{"formula": "orthorhombic TaNb2CN2", "sg": "Immm, no. 71", "xc": "PET-OMAD-S (machine-learned potential)", "remark": "without LO-TO splitting", "top optical phonon [cm⁻¹]": 704}
{"formula": "zinc blende indium(III) arsenide", "sg": "F-43m, no. 216", "case": "ε_biax = -0.8% in the (001) plane", "xc": "r²SCAN+D3(BJ)", "remark": "without LO-TO splitting", "top optical phonon [cm⁻¹]": 217, "lab value": "unstrained InAs (zinc blende, F-43m): highest zone-centre phonon 218.7 cm⁻¹ (300 K, micro-Raman backscattering)"}